First-principles data

Crystal	Space group	System	Method	Remark	Result	experiment
cubic PtZrSi	No. 216	-	GGA-PBE	-	crystal density 9.063 g/cc; average nearest-neighbor distance 2.655 Å; lattice constant a 6.131 Å; average Zr-site bond length (4 nearest neighbors) 2.655 Å	-
hcp cobalt	-	-	revPBE	-	total magnetic moment per atom 1.65 μB per atom	saturation moment per atom 1.72 μB (extrapolated to 0 K)
monoclinic Mo4TaTi	No. 10	+1.5% biaxial (001) strain at constant perpendicular cell length	r²SCAN	-	calculated band-gap energy 0.00 eV	-
monoclinic Cd3STe2	No. 8	pressure: 2 GPa	PET-MAD-S 1.6+D3(BJ) (machine-learned potential)	-	V/N 29.9 Å³ per atom	-
monoclinic Zr4Hf3N7	No. 12	+2% equibiaxial strain in (100)	GGA-PBE	-	mean density of states in a window of roughly ±0.4 eV centred on EF 0.334 states/eV per atom; strain energy 12.92 meV per atom; mean biaxial stress (tension positive) 8.757 GPa	-
monoclinic TiSi2O6	No. 5	+0.5% equibiaxial strain in (100)	r²SCAN	-	hole effective mass (harmonic mean over directions) 2.665 m_0	-
RuMn	Cmmm	-	GGA-PBE	not the ground state	mean density of states in a window of roughly ±0.2 eV centred on EF 1.332 states/eV per atom; mean carrier speed at the Fermi energy 3.440 10⁵ m/s; spin polarization near the Fermi level 41.05 %; largest local magnetic moment (spin contribution) 2.907 μB	-
orthorhombic HfGeSi2O8	No. 44	+2% biaxial (001) strain at constant perpendicular cell length	GLLB-SC	-	calculated band-gap energy 4.78 eV	-
hexagonal Pt2Si3	No. 194	-	RPBE	-	mean density of states in a window of roughly ±0.2 eV centred on EF 0.311 states/eV per atom	-
chalcopyrite CuGaTe2	I-42d	-	r²SCAN	-	hole effective mass (harmonic mean over directions) 0.164 m_0	CuGaTe2 (I-42d): hole mass 0.65 m_e (powder, doped, 300 K, density-of-states mass from measured Seebeck and Hall data)
trigonal Ga2CaH2	No. 164	-	PET-OMat-S (machine-learned potential)	-	E_form -0.35 eV atom⁻¹	-
MnS2	Pa-3	spins ferromagnetic	DFT-LDA	doubtful: it includes the strain energy of another functional's geometry	E_form -0.72 eV atom⁻¹	MnS2 (hauerite, Pa-3): formation enthalpy -223.8 kJ/mol, or -0.7732 eV/atom (298 K)